Crystal, Symmetry, Case, Functional, Average volume per atom [Å³ per atom], expt.
AlB2N2P, #8, -, PBEsol, 13, -
TlFeO3 (thallium iron oxide), #167, "biaxial ε∥ = -3%, (10-10) plane", MACE-MPA-0 (machine-learned potential), 12, unstrained TlFeO3 (Pnma): volume 11.28 Å³/atom (diffraction)
GaSbSe2Te, #160, -, SevenNet-0+D3(BJ) (machine-learned potential), 25, -
LiCr2InF8 (lithium chromium indium fluoride), #97, -, PBE, 12, -
V2Ta3C5, C2/m, -, r2SCAN, 10, -
TaVS5, Pm, -, PET-MAD-S 1.6 (machine-learned potential), 21, -
Pb6SSe2Te3, C2/m, +2.4% biaxial strain in the (001) plane, PBEsol, 31, -
WRhCo2 intermetallic, #123, -, r2SCAN, 12, -
GaAl2P3, Imm2, -, PET-OMAD-S (machine-learned potential), 20, -
Zr2NbWC4, C2/m, -, PET-OMat-S (machine-learned potential), 12, -
GaB5As6, #25, -, r2SCAN, 15, -
VZr, Pm-3m, +1.2% uniaxial strain along [001], MACE-MPA-0 (machine-learned potential), 19, -